Computed values

formula, space group, case, functional, remark, result, experiment
24R-carborundum, -, "Cu substituting for Si (site 5 of 8), 12.5% Cu substitution", DFT (PBEsol), doubtful, total magnetization of the cell 0.114 μ_B; largest single-site spin moment (m_max) 0.031 μ_B, -
(11-20)-oriented SnIn surface, #187, 14.6 Å thick film, DFT (PBEsol), -, mean distance to the closest neighbouring atom 3.174 Å; film thickness (nucleus to nucleus) 13.16 Å; minimum distance between any two atoms 3.102 Å, -
6R-tantalum disulphide, -, -, r2SCAN+rVV10, -, DOS near E_F (about ±0.4 eV) 0.508 states/eV per atom, -
Fe2Pd6Ag, C2/m, -, PET-OMat-S (machine-learned potential), -, Voigt–Reuss–Hill shear modulus 49.92 GPa; Hill Young's modulus E_H 134.0 GPa; VRH Poisson's ratio 0.342; longitudinal wave speed c_L in a polycrystal 4.440 km/s; polycrystalline transverse sound velocity 2.175 km/s; Θ_D (elastic) 294.9 K, -
Au5Pt4, #139, "neutral H interstitial, cell size N_atoms = 27", DFT (r2SCAN), -, greatest distance moved by any host atom 0.086 Å, -
MgTiN2, R-3m, -, DFT-LDA, doubtful: it includes the strain energy of another functional's geometry, formation energy from the elements -1.71 eV atom⁻¹, -
(001)-oriented Mo6WTa5 surface, #71, 13.5 Å thick film, DFT (r2SCAN), -, E_surf 2.97 J m⁻², -
Ag2B2S3Se, C2, -, DFT (r2SCAN), -, unit cell dimension a 10.05 Å; lattice parameter b 5.469 Å; lattice parameter c 5.695 Å, -
ZnTi2Ge3, -, "(110) slab, roughly 8 angstroms thick, using the ordered phase's crystallographic axes", DFT (r2SCAN), -, work function 4.27 eV, -
In6AuCo2Pd, #6, -, SCAN, doubtful: it includes the strain energy of another functional's geometry, formation energy from the elements -0.15 eV atom⁻¹, -
Al4Pd2LaSi, #129, "neutral Si monovacancy, cell size N_atoms = 32", TASK, -, DOS near E_F (about ±0.4 eV) 0.324 states/eV per atom, -
Al2GaNiRh2Ti3, #38, "neutral Ni on the Ti site (site 2 of 2), cell size N_atoms = 27", DFT (PBEsol), -, DOS near E_F (about ±0.4 eV) 0.670 states/eV per atom, -
Y2PdSe, R-3m, -, hybrid DFT (HSE06), doubtful: it includes the strain energy of another functional's geometry, formation energy from the elements -1.44 eV atom⁻¹, -
Pd4Rh, #166, "neutral Pd monovacancy (next to 9 Pd and 3 Rh), 35-atom host supercell, Pd-rich regime", hybrid DFT (HSE06), doubtful: it includes the strain energy of another functional's geometry, formation energy 1.26 eV, -
double perovskite WNiCa2O6, -, -, hybrid DFT (HSE06), -, unit cell dimension a 5.387 Å; lattice parameter b 5.546 Å; lattice parameter c 9.354 Å; density ρ 6.063 g/cm^3; mean distance to the closest neighbouring atom 2.008 Å; lattice parameter β (conventional cell) 124.8 °, "a = 5.405 Å (powder diffraction, on the paper's own axes)"
Al4Ga3N7, #166, "Zn substituting for Al (site 2 of 2), 6.25% Zn substitution", MS-PBEl, -, total magnetization of the cell 1 μ_B; largest single-site spin moment (m_max) 0.136 μ_B, -
Sc4CS3, I4/mmm, -, DFT (PBEsol), -, DOS near E_F (about ±0.4 eV) 0.337 states/eV per atom, -
(110)-oriented Ti6C3N2 surface, #12, 13.0 Å thick film, hybrid DFT (HSE06), -, work function 2.81 eV, -
Hf2S2SeTe, #1, "N substituting for S (site 2 of 4), 1 out of 8", HISS, -, DOS near E_F (about ±0.4 eV) 0.166 states/eV per atom, -
ordered CdS0.6Te0.4, #44, -, TPSS, -, directional harmonic mean hole mass ⟨1/m_h*⟩⁻¹ 0.440 m_e, -
Au6La5Ca, #71, -, MS1, doubtful: it includes the strain energy of another functional's geometry, formation energy from the elements -0.86 eV atom⁻¹, -
RhF3, Fd-3m, "O substituting for F, 4.17% O", hybrid DFT (HSE06), -, unit cell dimension a 10.28 Å; average distance from the impurity site to the 2 nearest atoms 1.865 Å; ΔV_atom/V_atom -0.438 %, -
Cs2CO3 (dicesium carbonate), #14, "P substituting for O (site 1 of 3), 1 out of 12", DD-r2SCANH, -, calculated E_gap (HOMO-LUMO) 4.113 eV; total magnetization of the cell 1 μ_B; largest single-site spin moment (m_max) 0.377 μ_B, -
In4La3Ge, #140, "Sb substituting for Ge, 1 out of 4", HSEsol, -, DOS near E_F (about ±0.4 eV) 0.484 states/eV per atom, -
Rh2MnTi3, #123, "neutral Ti monovacancy (8-fold site), 24-atom supercell, referenced to the pure elements", hybrid DFT (HSE06), doubtful: it includes the strain energy of another functional's geometry, formation energy 1.72 eV, -
MgGa2GeO6, C2/c, "(100) surface, 8.3 Å film", DFT-LDA, doubtful: it includes the strain energy of another functional's geometry, E_surf 0.52 J m⁻², -
SnGeTa2O6, #5, -, DFT (r2SCAN), -, density ρ 6.660 g/cm^3; mean distance to the closest neighbouring atom 2.015 Å; unit cell dimension a 5.271 Å; lattice parameter b 9.162 Å; lattice parameter c 6.972 Å; lattice parameter β (conventional cell) 106.0 °, -
NiSrF4, -, "(010) slab, roughly 7 angstroms thick, using the ordered phase's crystallographic axes, outermost fluorine atoms replaced by hydrogen", PBEsol+DMFT, -, max. long-lived d moment (PM state) 1.874 μ_B; largest instantaneous d-electron local moment 1.908 μ_B, -
Al3Co3Cu2Ta, #38, -, DFT (r2SCAN), -, DOS near E_F (about ±0.4 eV) 0.588 states/eV per atom, -
SnGe2SiSe4S4, #3, -, hybrid DFT (HSE06), -, mean atomic volume 27.4 A^3/atom, -
Sn3AuLi2Sr3, #155, -, hybrid DFT (HSE06), -, calculated E_gap 0.00 eV, -
rock-salt indium monoarsenide, -, "P substituting for As, 1 out of 16", DFT (r2SCAN), -, unit cell dimension a 5.672 Å; average distance from the impurity site to the 6 nearest atoms 2.776 Å; ΔV_atom/V_atom -0.611 %, -